Simulation summary

CoO$_6$PoRa [C2]
functional: r²SCAN+U shifted to the HSE06 gap
long-wavelength refractive index: 2.17
optical permittivity ε$_{opt}$: 4.71
refractive index at 589 nm: 2.30
optical birefringence (λ → ∞): 0.158
refractive-index anisotropy at 589 nm: 0.200
Abbe number (ν$_d$): 11

Cl$_6$INb$_3$Se [P3m1]
functional: r²SCAN+rVV10 shifted to the HSE06 gap
long-wavelength refractive index: 2.56
optical permittivity ε$_{opt}$: 6.57
refractive index at 589 nm: 2.42
optical birefringence (λ → ∞): 0.339
refractive-index anisotropy at 589 nm: 0.343
E$_{onset}$ (direct absorption, α = 1/μm): 1.63 eV

Br$_5$CsTl$_2$Zn [I4/mcm]
functional: r²SCAN+rVV10 shifted to the HSE06 gap
long-wavelength refractive index: 2.03
optical permittivity ε$_{opt}$: 4.11
refractive index at 589 nm: 2.10
optical birefringence (λ → ∞): 0.030
refractive-index anisotropy at 589 nm: 0.040
Abbe number (ν$_d$): 19

PbFCl-type ClFSr
functional: r²SCAN shifted to the HSE06 gap
long-wavelength refractive index: 1.67
optical permittivity ε$_{opt}$: 2.78
refractive index at 589 nm: 1.68
optical birefringence (λ → ∞): 0.015
refractive-index anisotropy at 589 nm: 0.016
Abbe number (ν$_d$): 61
experiment: refractive index 1.651 (tetragonal, at 589 nm, in the basal plane), electronic permittivity 2.645 (along c)

NaO$_7$ScV$_2$ [C2]
functional: r²SCAN shifted to the HSE06 gap
long-wavelength refractive index: 1.99
optical permittivity ε$_{opt}$: 3.97
refractive index at 589 nm: 2.05
optical birefringence (λ → ∞): 0.091
refractive-index anisotropy at 589 nm: 0.096
Abbe number (ν$_d$): 22

AtF$_2$NaO$_2$ [Cmcm]
functional: r²SCAN shifted to the HSE06 gap with spin–orbit coupling
long-wavelength refractive index: 1.81
optical permittivity ε$_{opt}$: 3.26
refractive index at 589 nm: 1.85
optical birefringence (λ → ∞): 0.284
refractive-index anisotropy at 589 nm: 0.324
Abbe number (ν$_d$): 25

C2H4AlCl4Cu [Pna2_1, orthorhombic]
functional: r²SCAN+rVV10 shifted to the HSE06 gap
long-wavelength refractive index: 1.68
optical permittivity ε$_{opt}$: 2.83
refractive index at 589 nm: 1.71
optical birefringence (λ → ∞): 0.047
refractive-index anisotropy at 589 nm: 0.053
Abbe number (ν$_d$): 44

InO$_4$V [Cmcm]
functional: r²SCAN shifted to the HSE06 gap
long-wavelength refractive index: 2.00
optical permittivity ε$_{opt}$: 4.00
refractive index at 589 nm: 2.05
optical birefringence (λ → ∞): 0.089
refractive-index anisotropy at 589 nm: 0.090
Abbe number (ν$_d$): 27

MoO$_6$Sn$_2$ [P4$_2$/mnm]
functional: r²SCAN+U shifted to the HSE06 gap
long-wavelength refractive index: 2.15
optical permittivity ε$_{opt}$: 4.63
refractive index at 589 nm: 2.23
optical birefringence (λ → ∞): 0.115
refractive-index anisotropy at 589 nm: 0.104
E$_{onset}$ (direct absorption, α = 1/μm): 2.01 eV

LaMoO$_6$Sr$_2$ [C2/m]
functional: r²SCAN+U shifted to the HSE06 gap
long-wavelength refractive index: 2.15
optical permittivity ε$_{opt}$: 4.60
refractive index at 589 nm: 2.24
optical birefringence (λ → ∞): 0.089
refractive-index anisotropy at 589 nm: 0.107
E$_{onset}$ (direct absorption, α = 1/μm): 3.23 eV

PdV3O9 [C2/c]
functional: r²SCAN shifted to the HSE06 gap
long-wavelength refractive index: 2.33
optical permittivity ε$_{opt}$: 5.43
refractive index at 589 nm: 2.86
optical birefringence (λ → ∞): 0.191
refractive-index anisotropy at 589 nm: 0.665
E$_{onset}$ (direct absorption, α = 1/μm): 1.72 eV

AgSe$_2$Tm [P2$_1$2$_1$2$_1$]
functional: r²SCAN shifted to the HSE06 gap
long-wavelength refractive index: 2.70
optical permittivity ε$_{opt}$: 7.30
refractive index at 589 nm: 2.97
optical birefringence (λ → ∞): 0.096
refractive-index anisotropy at 589 nm: 0.108
E$_{onset}$ (direct absorption, α = 1/μm): 2.72 eV